DFT results

crystal & space group & system & experiment & method & remark & result \\
\hline
CaCu5-type LaCo5 & - & at a pressure of 6 GPa & LaCo5 (CaCu5 type, P6/mmm) at ambient pressure: density = 8 g/cm³; LaCo5 (P6/mmm) at ambient pressure: a = 5.109, c = 3.97 Å (diffraction) & GGA-PBEsol & - & a-axis length 4.850 Å; unit cell dimension c 3.901 Å; density 9.060 g cm⁻³; average nearest-neighbor distance ⟨dNN⟩ 2.467 Å; shortest Co–X distance (X in the first shell) 2.401 Å; longest Co–neighbour distance in the first coordination sphere 2.425 Å \\
Mo3 S8 W1 & Imm2 & +2% isotropic strain within the (010) plane & - & PET-OMat-S+D3(BJ) (machine-learned potential) & - & E_strain 11.40 meV per atom; average of the two in-plane principal stresses (tension taken as positive) 5.047 GPa \\
S1 Se1 Sn1 & P6_3mc & - & - & PBE+D3(BJ) & doubtful & ε∞ (isotropic average) 10.32 \\
C2 Sc1 Ta1 & R-3m & under biaxial strain of +1.6% in the (0001) plane, other dimensions fixed & - & GGA-PBEsol & - & wavenumber of the lowest-lying optical phonon at the Brillouin zone centre (negative if imaginary) 179.2 cm^-1 \\